{"compound": "hexagonal KZnAs", "space_group": "P63/mmc", "method": "DFT-r2SCAN", "volume [Å3/atom]": 26, "lab value": "volume 26.43 Å³/atom (diffraction)"}
{"compound": "monoclinic Rb2PbCd2Te4", "space_group": "C2/m", "method": "PET-MAD-S 1.6 (machine-learned potential)", "volume [Å3/atom]": 37}
{"compound": "rhombohedral Ca2LaTaO6", "space_group": "R-3", "method": "DFT-HSE06", "volume [Å3/atom]": 14}
{"compound": "tetragonal Mg5ZnO6", "space_group": "P-4m2", "method": "PBEsol+D3(BJ)", "volume [Å3/atom]": 15}
{"compound": "trigonal Li6NBr3", "space_group": "P-3m1", "method": "DFT-HSE06", "volume [Å3/atom]": 16, "lab value": "Li6NBr3 (Fm-3m): volume 17.59 Å³/atom (diffraction)"}
{"compound": "SnSiGe2", "space_group": "P3m1", "system": "+1.5% uniaxial strain along [1-100]", "method": "DFT-r2SCAN", "volume [Å3/atom]": 25}
{"compound": "orthorhombic W2IrPt", "space_group": "Pmmm", "method": "TM", "volume [Å3/atom]": 15}
{"compound": "monoclinic Mn5Al2", "space_group": "C2/m", "system": "at 6 GPa", "method": "DFT-PBEsol", "volume [Å3/atom]": 11}
{"compound": "cubic LaNi4Ag", "space_group": "F-43m", "method": "DFT-r2SCAN", "volume [Å3/atom]": 15}
{"compound": "orthorhombic SnSi3", "space_group": "Pmmn", "system": "-1.5% biaxial strain parallel to (010)", "method": "DFT-PBEsol", "volume [Å3/atom]": 23}
{"compound": "Cu3TaSe4", "space_group": "P-43m", "method": "DFT-r2SCAN", "volume [Å3/atom]": 22}
{"compound": "Zr3Ti3Ge2P", "space_group": "P-62m", "method": "r2SCAN+SOC", "volume [Å3/atom]": 18}
{"compound": "MgIr3", "space_group": "Imm2", "system": "at 3 GPa", "method": "DFT-r2SCAN", "volume [Å3/atom]": 14}
{"compound": "LiAuH2", "space_group": "R-3m", "system": "-3% uniaxial strain along [11-20]", "method": "vdW-DF2", "volume [Å3/atom]": 12}
{"compound": "B4P2AsSb", "space_group": "Pmm2", "system": "at 10 GPa", "method": "DFT-PBEsol", "volume [Å3/atom]": 13}
{"compound": "tetragonal TlInSeCl6", "space_group": "I-4", "method": "DFT-PBEsol", "volume [Å3/atom]": 26}
{"compound": "monoclinic Ca2In3GaTe8", "space_group": "Pm", "method": "BLYP", "volume [Å3/atom]": 39}
{"compound": "rhombohedral InAu2Sb", "space_group": "R-3m", "system": "[1-100] axis strained uniaxially by +1.6%", "method": "r2SCAN+SOC", "volume [Å3/atom]": 23}
{"compound": "tetragonal Al2GeS", "space_group": "I-42d", "system": "-0.5% biaxial strain parallel to (110)", "method": "PBE0+SOC", "volume [Å3/atom]": 22}
{"compound": "monoclinic Cs5H3F2", "space_group": "C2/m", "system": "+2.4% biaxial strain parallel to (001)", "method": "DFT-PBEsol", "volume [Å3/atom]": 29}
{"compound": "In4BN4Sb", "space_group": "R3m", "system": "at 3 GPa", "method": "r2SCAN+SOC", "volume [Å3/atom]": 16}
{"compound": "L12 TaIr3", "space_group": "Pm-3m", "system": "at 2 GPa", "method": "PET-OMAD-S (machine-learned potential)", "volume [Å3/atom]": 15, "lab value": "TaIr3 (Pm-3m) at ambient pressure: volume 14.70 Å³/atom (diffraction)"}
{"compound": "rhombohedral MgGe3S2Se2", "space_group": "R-3m", "method": "DFT-r2SCAN", "volume [Å3/atom]": 21}
{"compound": "Mg2Zn4Se3S2Te", "space_group": "P1", "method": "PET-MAD-S 1.6 (machine-learned potential)", "volume [Å3/atom]": 24}
{"compound": "monoclinic Mg4CdZnO6", "space_group": "P2/m", "method": "DFT-PBEsol", "volume [Å3/atom]": 10}
{"compound": "rhombohedral ZnSiAs2", "space_group": "R3m", "system": "+2% biaxial strain parallel to (11-20)", "method": "DFT-PBEsol", "volume [Å3/atom]": 22}
{"compound": "Zn4SSeTe2", "space_group": "I-42m", "method": "r2SCAN+D3(BJ)-ATM", "volume [Å3/atom]": 24}
{"compound": "CuIn", "space_group": "P63/mmc", "method": "TM", "volume [Å3/atom]": 18}
{"compound": "orthorhombic GaAl2N3", "space_group": "Imm2", "system": "at 5 GPa", "method": "PET-OMat-S (machine-learned potential)", "volume [Å3/atom]": 11}
{"compound": "V4C2AsP3", "space_group": "Pm", "method": "r2SCAN+D3(BJ)", "volume [Å3/atom]": 12}
{"compound": "monoclinic RuPSe", "space_group": "P21/c", "system": "+0.75% biaxial strain parallel to (001)", "method": "BLYP", "volume [Å3/atom]": 18}
{"compound": "rhombohedral MgZn4Se3Te2", "space_group": "R3m", "method": "B3LYP", "volume [Å3/atom]": 27}